DFT results

In experiments on InTeI (P21/c), the volume is 38.96 Å³/atom (diffraction). According to rVV10, triclinic InTeI (P-1) has a V/N of 39.4 Å3/atom.
At the HSE06 hybrid DFT level, trigonal Ga5AlP4As2 (P3m1) (+1% axial strain in the [11-20] direction) shows a V/N of 21.7 Å3/atom.
At the PET-MAD-S 1.6 (machine-learned potential) level, orthorhombic KTlSeS (Ima2) (+1.5% axial strain in the [010] direction) shows a V/N of 28.3 Å3/atom.
According to DFT (PBEsol), GaAl2As2Sb (I-4m2) has a V/N of 24.9 Å3/atom.
According to HSE03, monoclinic CaMo2O5 (P21/m) (biaxially strained by -1.5% in the (100) plane) has a V/N of 12.8 Å3/atom.
Experiment gives Li2ZrF6 (P-31m) a volume of 11.12 Å³/atom (diffraction). According to SCAN, trigonal dilithium hexafluorozirconate (P-31m) has a V/N of 10.8 Å3/atom.
At the rSCAN level, rhombohedral LaPd2Cd (R-3m) shows a V/N of 22.1 Å3/atom.
At the AM05 level, zinc-blende SiGe (biaxially strained by +1% in the (110) plane) shows a V/N of 22.1 Å3/atom.
At the r2SCAN+rVV10 level, trigonal Al2GaP3Ge3S3 (P31m) shows a V/N of 22.0 Å3/atom.
According to DFT-LDA, orthorhombic In4AsSb3 (Pmm2) has a V/N of 32.2 Å3/atom.
At the optB86b-vdW level, Ir4N (Pm-3m) shows a V/N of 13.4 Å3/atom.
At the r2SCAN meta-GGA level, BeCdSi2P4 (I-4) shows a V/N of 18.9 Å3/atom.
According to BEEF-vdW, orthorhombic LaAuS2 (Pnnm) has a V/N of 26.3 Å3/atom.
According to PET-OMat-S (machine-learned potential), cubic In8Bi7P (F-43m) has a V/N of 38.5 Å3/atom.
At the r2SCAN-L level, half-Heusler titanium cobalt antimonide (-1% axial strain in the [110] direction) shows a V/N of 16.7 Å3/atom.
When LiAlCl4 (P21/c) is measured, the volume is 24.63 Å³/atom (diffraction). According to r2SCAN meta-GGA, tetragonal lithium aluminum chloride (I-4) (remark: doubtful: it relaxed to a cell whose proportions differ from the given one's by over 8%) has a V/N of 26.4 Å3/atom.
At the DFT (PBEsol) level, orthorhombic barium bromide iodide (Pnma) shows a V/N of 35.7 Å3/atom.
According to DFT-LDA, tetragonal FePt2Ni (P4/mmm) (biaxially strained by +1% in the (001) plane) has a V/N of 13.0 Å3/atom.
According to HSE06 hybrid DFT, In4Al2NSb5 (Pm) has a V/N of 29.1 Å3/atom.
At the r2SCAN meta-GGA level, HfCu (Cmme) shows a V/N of 16.7 Å3/atom.
As measured, InSb (F-43m) has a volume of 34.12 Å³/atom (diffraction). At the r2SCAN meta-GGA level, InSb (I41/amd) shows a V/N of 27.2 Å3/atom.
At the N12 level, hexagonal KInO2 (P63/mmc) shows a V/N of 14.3 Å3/atom.
At the r2SCAN meta-GGA level, Li3PTeSe3 (Cm) (-0.75% biaxial strain in the (100) plane) shows a V/N of 24.3 Å3/atom.
At the DFT-LDA level, rhombohedral Ba2SrH3O3Br3 (R3) shows a V/N of 19.3 Å3/atom.